Computed values

* Ta4VCr5 in P4/mmm: MACE-MPA-0 (machine-learned potential) (remark: without LO-TO splitting) maximum zone-center phonon frequency (no LO-TO splitting) 276 cm⁻¹
* C₄H₁₁NO₂S in No. 31, sheared by +1.12% between the [100] and [001] axes: HISS calculated E_g 8.56 eV
* WTiMo₂S₈ (tungsten titanium molybdenum sulfide) in No. 44: SG4 (remark: doubtful: it includes the strain energy of another functional's geometry) enthalpy of formation -0.95 eV/atom
* Al5 As1 Ga1 N5 in No. 1: DFT (PBEsol) orientationally averaged effective hole mass (harmonic average) 0.726 m_e, Voigt–Reuss–Hill shear modulus 89.10 GPa, VRH Young's modulus 225.5 GPa, Poisson's ratio (Voigt–Reuss–Hill average) 0.266, Vickers hardness (empirical model) 13.45 GPa
* Ca2 Cu3 Ge2 P2 Pd1 in No. 5, +2.4% equibiaxial strain in (001): vdW-DF-C09 electronic density of states near the Fermi level (within about 0.2 eV) 0.258 states/eV per atom
* Rb₂KRuF₆ (rubidium potassium ruthenium fluoride) in No. 225: MN15-L magnetic moment 0.10 μB/atom
* F1 Lu1 O3 Se1 in No. 2, -1% equibiaxial strain in (001): DFT (r2SCAN) a-axis lattice constant 4.248 Å, b lattice parameter 6.384 Å, cell length c 6.826 Å, calculated density 5.844 g cm⁻³, mean nearest-neighbour distance 1.848 Å, shortest O–X distance (X in the first shell) 1.676 Å [experimental value: F1 Lu1 O3 Se1 (P-1): a = 6.45, b = 6.846, c = 4.281 Å (295 K, powder X-ray diffraction, on the paper's own axes)]
* Co₂Pt₂Fe intermetallic in No. 44: PET-OMat-S (machine-learned potential) average volume per atom 13.2 Å³/atom
* MoNi₂Zn intermetallic in No. 123: DFT-LDA calculated E_g 0.00 eV
* CaCdAs (calcium cadmium arsenide) in No. 12: DFT (r2SCAN) polycrystalline transverse sound velocity 2.316 km s⁻¹, Debye temperature from elastic constants 260.0 K
* Pb₂Cd₂SnSe₅ (lead cadmium tin selenide) in No. 1: hybrid DFT (HSE06) (remark: doubtful: it includes the strain energy of another functional's geometry) relative energy vs. C2/m ordering -6.837 meV atom⁻¹
* Cu₄ZnGa₃ intermetallic in No. 166: PET-OMat-S (machine-learned potential) lowest zone-center optical phonon frequency (negative if imaginary) 34.16 cm⁻¹
* CrMn₃Ni₂ intermetallic in No. 38, +2.4% equibiaxial strain in (001): WC average volume per atom 10.8 Å³/atom
* Ta₄InSnC₂ (tantalum indium tin carbide) in No. 187: DFT (r2SCAN) bulk modulus K 183 GPa
* CoNiCu₅ intermetallic in No. 8: hybrid DFT (HSE06) (remark: doubtful: it includes the strain energy of another functional's geometry) enthalpy of formation 0.09 eV/atom
* AuSbTe in C2/c: hybrid DFT (HSE06) calculated lowest direct band-gap energy E_dir 0.930 eV
* C7H12Cl6N6O6 in C2, at 2 GPa: r2SCAN+D3(BJ) d_max from C to its first coordination shell 1.787 Å, volume strain ε_V -8.814 %
* TiNbO₄ (titanium niobium oxide) in No. 119, with the lattice vectors of TiVO₄: DFT (r2SCAN) electronic density of states near the Fermi level (within about 0.2 eV) 0.644 states/eV per atom
* Mn₂CoZnC (manganese cobalt zinc carbide) in No. 123: DFT-LDA (remark: doubtful) magneto-crystalline anisotropy energy per atom (positive values indicate an easy axis) 0.227 meV atom⁻¹, magnetocrystalline anisotropy energy density (positive for an easy axis) 3.570 MJ/m³, orbital contribution to the magnetic moment of the most magnetic element 0.068 μB
* C₁₀H₁₀FeN₄O₁₀ in No. 2: r2SCAN+rVV10 (remark: doubtful) conduction-band effective mass 5.28 m_e
* Cd1 Pb3 Se1 Te3 in No. 8: GLLB-SC conduction-band effective mass 0.21 m_e
* WGe₂ (tungsten germanide) in No. 139, +3.6% equibiaxial strain in (001): WC average volume per atom 15.8 Å³/atom
* Hf3CrAl2C2 in P3m1: DFT (r2SCAN) (remark: doubtful: a missing or small moment may come from starting with too little spin, or none) calculated density 9.153 g cm⁻³, mean nearest-neighbour distance 2.340 Å, a-axis lattice constant 3.182 Å, cell length c 13.77 Å, average Hf-site bond length (3 nearest neighbors) 2.232 Å
* Te in No. 76: MACE-MPA-0+D3(BJ) (machine-learned potential) (remark: doubtful) average volume per atom 32.9 Å³/atom [experimental value: Te (P3121): volume = 34.00 Å³/atom (diffraction)]
* La2Mn3ZnSi4 in P-4m2: DFT (PBEsol) magnetic moment 0.66 μB/atom
* Ba2 O9 Pb1 Sr1 Zr2 in No. 164: GW (G0W0 from r2SCAN) calculated lowest direct band-gap energy E_dir 4.886 eV
* InAlCl₆ (indium aluminum chloride) in No. 5: EV93 conduction-band effective mass 1.13 m_e
* WMoRuNi intermetallic in No. 25, +1.6% [010] uniaxial strain, lateral dimensions fixed: DFT (r2SCAN) electronic density of states near the Fermi level (within about 0.2 eV) 0.947 states/eV per atom, mean Fermi velocity ⟨v_F⟩ 3.538 10⁵ m/s, energy difference ΔE with respect to the unstrained lattice 5.064 meV atom⁻¹, σ_uniaxial (tensile > 0) 7.422 GPa
* gray As in R-3m, +2% uniaxial strain along [1-100]: DFT-LDA calculated E_g 0.00 eV [experimental value: unstrained As (grey amorphous): band gap = 1.2 eV (300 K)]
* As2 Ba6 K3 O3 Sb1 in No. 12: DFT (r2SCAN) average volume per atom 29.4 Å³/atom
* Ge2 H2 O3 in No. 148: DD-RSH-CAM onset of the high-absorption region (α ≥ 10/μm) 9.394 eV, reflectance R at λ = 589 nm 4.670 %, index of refraction n for 589 nm light 1.551, absorption index k at 589 nm 0.000, index of refraction n for 193 nm light 1.661, absorption index k at 193 nm 0.000
* Fe2Co7Pt3 in Cm, -3% biaxial strain in the (001) plane, other dimensions held: HSE12s calculated E_g 0.00 eV